DFT results

With DFT (r2SCAN), we obtain for VRh3 in Pm-3m, #221 (remark: without LO-TO splitting) a highest optical phonon frequency at Γ of 231 cm^-1.
Calculations on InSnSb in P63mc (-1.2% uniaxial strain along [0001]) with DFT (PBEsol) (remark: without LO-TO splitting) yield a highest optical phonon frequency at Γ of 133 cm^-1.
Calculations on In4GaP2Sb3 in R3m, #160 (+2% (0001) biaxial strain, out-of-plane dimension fixed) with DFT (PBEsol) (remark: without LO-TO splitting) yield a highest optical phonon frequency at Γ of 320 cm^-1.
Calculations on Gd3Te2Se in P-3m1, #164 with hybrid DFT (HSE06) (remark: not the ground state; without LO-TO splitting) yield a highest optical phonon frequency at Γ of 187 cm^-1.
With DFT (PBEsol), we obtain for PbPtO4 in I41md, #109 (remark: without LO-TO splitting) a highest optical phonon frequency at Γ of 719 cm^-1.
Calculations on Ge3S5Se in R3, #146 with r²SCAN+rVV10 (remark: without LO-TO splitting) yield a highest optical phonon frequency at Γ of 387 cm^-1.
Calculations on Cd2GeSiAs4 in I-4, #82 (at 3 GPa) with DFT (PBEsol) (remark: without LO-TO splitting) yield a highest optical phonon frequency at Γ of 393 cm^-1.
Calculations on CuGaSn2O6 in R3, #146 with DFT (r2SCAN) (remark: without LO-TO splitting) yield a highest optical phonon frequency at Γ of 645 cm^-1.
With SevenNet-0 (machine-learned potential), we obtain for BaIrF6 in R-3m, #166 (remark: without LO-TO splitting) a highest optical phonon frequency at Γ of 571 cm^-1.
With DFT (PBEsol), we obtain for Ti2RuZn in P4/mmm, #123 (+1% [001] uniaxial strain) (remark: without LO-TO splitting) a highest optical phonon frequency at Γ of 306 cm^-1.
With PET-OMat-S (machine-learned potential), we obtain for BaCd2S3 in Immm, #71 (with the lattice vectors of BaSr2S3) (remark: without LO-TO splitting) a highest optical phonon frequency at Γ of 214 cm^-1.
Calculations on α-AgGaO2 (+2% [11-20] uniaxial strain) with DFT (r2SCAN) (remark: without LO-TO splitting) yield a highest optical phonon frequency at Γ of 666 cm^-1. In the lab, unstrained AgGaO2 (3-layer polytype, R-3m) shows a highest zone-centre phonon of 674 cm⁻¹ (powder, Raman).
Calculations on MgZnSSe in R3m, #160 (at 0.5 GPa) with DFT (r2SCAN) (remark: without LO-TO splitting) yield a highest optical phonon frequency at Γ of 391 cm^-1.
With PET-OMat-S (machine-learned potential), we obtain for Pd5Sn7 in I4mm (-1.5% uniaxial strain along [100]) (remark: without LO-TO splitting) a highest optical phonon frequency at Γ of 189 cm^-1.
Calculations on Ba3Ca2SnS6 in C2, #5 with MACE-MPA-0 (machine-learned potential) (remark: without LO-TO splitting) yield a highest optical phonon frequency at Γ of 243 cm^-1.
With vdW-DF-cx, we obtain for CS14 in R-3m, #166 (at 4.5 GPa) (remark: without LO-TO splitting) a highest optical phonon frequency at Γ of 1503 cm^-1.
Calculations on Ti2PdN in R-3m, #166 with PET-OMat-S (machine-learned potential) (remark: without LO-TO splitting) yield a highest optical phonon frequency at Γ of 605 cm^-1.
With DFT (r2SCAN), we obtain for Mg2V3O8 in P63mc, #186 (with the lattice vectors of Mg2Mo3O8) (remark: doubtful: the cells may differ in a second way, such as a distortion that only some of them made, so their differences needn't come from the stated change; without LO-TO splitting) a highest optical phonon frequency at Γ of 723 cm^-1.
With hybrid DFT (HSE06), we obtain for rhombohedral Sb (-3% isotropic strain within the (10-10) plane) (remark: without LO-TO splitting) a highest optical phonon frequency at Γ of 166 cm^-1. Measurements on unstrained Sb (R-3m) find a highest zone-centre phonon of 150.8 cm⁻¹ (single crystal, 290 K, femtosecond pump-probe reflectivity).
Calculations on HfPt2S4Se2 in P-3m1, #164 (with the lattice vectors of HfSn2S4Se2) with r²SCAN+rVV10 (remark: without LO-TO splitting) yield a highest optical phonon frequency at Γ of 315 cm^-1.
Calculations on Pt2AuZn3 in P4/mmm (at 3 GPa) with hybrid DFT (HSE06) (remark: without LO-TO splitting) yield a highest optical phonon frequency at Γ of 217 cm^-1.
Calculations on LaAg2GeSi in I4mm, #107 (+2.4% (001) biaxial strain, out-of-plane dimension fixed) with SevenNet-0 (machine-learned potential) (remark: without LO-TO splitting) yield a highest optical phonon frequency at Γ of 302 cm^-1.
Calculations on W in Pm-3n (+1% uniaxial strain along [110], other dimensions held) with hybrid DFT (HSE06) (remark: without LO-TO splitting) yield a highest optical phonon frequency at Γ of 246 cm^-1.
With rVV10, we obtain for SnMo3S5Te3 in P3m1, #156 (remark: without LO-TO splitting) a highest optical phonon frequency at Γ of 401 cm^-1.